Calculated properties

We ran LDA on AuIn3Ag12 in Im-3m, #229 and found that its calculated band gap is 0.0 eV.
When LiTiRhPb in F-43m is calculated with optB88-vdW, the energy of formation is -0.3 eV per atom.
As measured, P (Cmce) has a volume of 19.03 Å³/atom (293 K, diffraction). We ran r2SCAN+D3(BJ) on phosphorus in P2/m, #10 and found that its volume is 20 Å³ per atom.
When HfInAlMgO6 in R3, #146 is calculated with HSE06, the volume is 11 Å³ per atom.
We ran WC on AlCu2Zr5 in I4/mmm, #139 (remark: doubtful: it includes the strain energy of another functional's geometry) and found that its energy of formation is -0.2 eV per atom.
We ran rMS-RPBEl on SiSSe in P21/c, #14 (+1% strain applied along the [001] axis) and found that its calculated band gap is 3.3 eV.
We ran PBEsol on Nb3V3Fe2 in C2/m and found that its energy of formation is 0.0 eV per atom.
When Pb2La5O12 in C2/m, #12 is calculated with r2SCAN, the energy of formation is -2.7 eV per atom.
When Au4Pd in Immm, #71 is calculated with PBEsol, the lowest optical phonon at the zone centre (negative if imaginary) is 54.36 cm⁻¹.
In the lab, FeVO4 (P-1) shows an ordered moment of 4.51 μB (for Fe, the largest of three sites, along the ellipse's major axis, at 2 K, by neutron diffraction). We ran BLYP on iron vanadate in Cmmm, #65 (remark: doubtful) and found that its density of states within about 0.2 eV of the Fermi level is 0.737 states/eV per atom, its spin polarisation near the Fermi level is -68.39 % and its largest spin moment on one atom is 1.459 μB.
We ran r2SCAN+rVV10 on Ge4Zn2O4Br3Cl in P1 (at 4 GPa) and found that its volume is 17 Å³ per atom.
When MnNa3O4 in I-42m, #121 is calculated with TM (remark: doubtful: it includes the strain energy of another functional's geometry), the energy of formation is -1.7 eV per atom.
When ilmenite-type LiNbO3 in R-3 (+2.25% uniaxial strain along [1-100]) is calculated with PET-OMat-S (machine-learned potential), the energy relative to the unstrained cell is 2.164 meV/atom and the uniaxial stress, positive in tension is 2.623 GPa.
We ran LDA (VWN) on chromium phosphide in Cmcm, #63 and found that its calculated band gap is 0.0 eV.
Experiment gives CuFeO2 (delafossite, rhombohedral, R-3m) a saturation moment per atom of 1.25 μB (powder, in a saturating field, 8 K, pulsed-field magnetization). We ran PBEsol+SOC on cuprous ferrite in P63/mmc, #194 (moments alternating up-down-up-down) and found that its net moment is 0.0 μB per atom.
When MnPd10 in C2/m is calculated with PBEsol, the calculated band gap is 0.0 eV.
When CoSnF6 in R-3 is calculated with PBEsol, the elastic constant C44 is 42.09 GPa, the largest spin moment on one atom is 2.684 μB, the Poisson's ratio (Hill average) is 0.112, the longitudinal speed of sound in a polycrystal is 3.583 km/s, the transverse speed of sound in a polycrystal is 2.369 km/s and the elastic Debye temperature is 324.9 K.
We ran PET-OMat-S (machine-learned potential) on CoFe3 in P2/m, #10 and found that its volume is 12 Å³ per atom.
We ran rev-vdW-DF2 on PtTe2O6F2 in P-3, #147 and found that its density of states within about 0.4 eV of the Fermi level is 0.382 states/eV per atom.
We ran r2SCAN+rVV10 on W6S3O in Amm2, #38 and found that its density of states within about 0.2 eV of the Fermi level is 0.710 states/eV per atom.
When C8H6As2O2Te4 in P-1, #2 (at 1.5 GPa) is calculated with r2SCAN+D3(BJ), the density of states within about 0.4 eV of the Fermi level is 0.115 states/eV per atom.
We ran mBEEF on CdZnSn2Te4 in P3m1, #156 (-1% isotropic strain within the (0001) plane) and found that its calculated smallest direct gap is 0.245 eV.
When TiHf2Se6 in C2/m, #12 (-0.5% strain applied along the [010] axis) is calculated with HSE06+D3, the volume is 24 Å³ per atom.
We ran PBEsol on In2Ca in P63/mmc, #194 (+1.5% isotropic strain within the (11-20) plane) and found that its density of states within about 0.2 eV of the Fermi level is 0.174 states/eV per atom, its energy relative to the unstrained cell is 2.988 meV/atom and its mean in-plane stress, positive in tension is 1.196 GPa.
When lutetium tantalate in Cmc21, #36 is calculated with PBEsol, the calculated smallest direct gap is 3.781 eV.
We ran r2SCAN on BaLaFeSnO6 in Pc (spins alternating (001) planes) and found that its density is 6.868 g/cm³ and its mean distance to the nearest neighbour is 2.136 Å.
When MnCo2Tl3 in P4/mmm is calculated with PBEsol, the transverse speed of sound in a polycrystal is 1.533 km/s and the elastic Debye temperature is 201.5 K.
We ran PET-OMat-S (machine-learned potential) on Zr4CrFe3 in P4/mmm and found that its elastic constant C44 is 45.46 GPa, its Poisson's ratio (Hill average) is 0.315, its longitudinal speed of sound in a polycrystal is 5.402 km/s, its transverse speed of sound in a polycrystal is 2.807 km/s and its elastic Debye temperature is 369.2 K.
We ran MACE-MPA-0 (machine-learned potential) on Sr2Pd4As3Pb in P-4m2 and found that its volume is 22 Å³ per atom.
We ran optB88-vdW on Ti4Pb2O9F2 in C2/m, #12 (+2% biaxial strain parallel to (010), zero out-of-plane strain) and found that its calculated smallest direct gap is 2.557 eV.
We ran evGW0@r2SCAN on SNF in P-421c, #114 (at 3 GPa) and found that its calculated band gap is 5.8 eV.
When BiLaCa2O6 in C2/m, #12 is calculated with evGW0@r2SCAN, the calculated band gap is 3.5 eV.